DFT results

DFT-r2SCAN gives BaZn2(PO4)2 (space group P21/c) a cell volume per atom of 15 Å³/atom. In experiments on it, the volume is 14.78 Å³/atom (diffraction). Boltzmann equation in PET-OMat, on a structure that the potential relaxed and DFT didn't predicts that Mn₅O₈ (space group #12) (temperature: 300) has an average κ_L at 300 K (MLIP, BTE) of 8.55 W/m-K, a maximum directional lattice thermal conductivity κ_lat at T = 300 K (BTE with MLIP force constants) of 9.99 W/m-K, a smallest principal value of the MLIP-based BTE lattice thermal conductivity tensor at 300 K of 5.83 W/m-K, a κ_L anisotropy (max/min) at 300 K from the phonon BTE with an ML potential of 1.71, a directionally averaged lattice thermal conductivity κ_L of the isotopically pure crystal at 300 K from the phonon BTE with an ML potential of 8.56 W/m-K and a mean ratio of phonon linewidth to phonon frequency at 300 K from the Boltzmann equation with MLIP force constants of 1.36 %. DFT-r2SCAN predicts that CuNi₄U (space group #216) has a cell volume per atom of 13 Å³/atom. DFT-r2SCAN gives Mo₆SmS₈ (space group #148) (remark: 4f moments left out) a magnetization M of 0.0 Bohr magnetons per atom. DFT-HSE06 gives roquesite (copper indium sulfide) a calculated minimum direct band gap of 1.22 eV and a bandgap calculated with spin–orbit coupling (SOC) of 1.21 eV. When CuInS2 (I-42d) is measured, the band gap is 1.55 eV (chalcopyrite, single crystal, 4.2 K, photoluminescence) and the band gap is 1.53 eV (chalcopyrite). DFT-r2SCAN predicts that the (100) surface of LaRh3P (space group I4mm) has a surface energy per unit area of 1.6 J/m². r2SCAN, from the elastic constants gives chalcopyrite SnMgP₂ a polycrystalline P-wave velocity V_P of 5.48 km s⁻¹, a polycrystalline shear wave velocity v_s of 2.94 km s⁻¹ and a Θ_D (elastic) of 331 K. DFT-r2SCAN gives a (11-20)-oriented surface of Al₄C₂SeS (space group #156) a surface energy per unit area of 1.1 J/m². DFT-r2SCAN gives Ga₂MgGeN₄ (space group #121) a maximum directional lattice thermal conductivity at 300 K from the Boltzmann transport equation with r2SCAN of 89.51 W/m-K. derived from AMSET without the carriers' screening of phonons (r2SCAN's bands fitted to HSE06's, with spin-orbit coupling), and from the phonons' Boltzmann equation (r2SCAN) gives In₂Zn₃Se₆ (space group #146) a peak p-type ZT at 900 K with the lattice thermal conductivity scaled from 300 K of 0.359. DFT-r2SCAN predicts that SrAg4Si2 (space group Cmmm) has a magnetization M of 0.0 Bohr magnetons per atom. DFT-HSE06 predicts that alpha-zinc pyrovanadate (temperature: 300) has a lattice thermal conductivity along the c axis at 300 K (BTE, HSE06) of 3.16 W/m-K.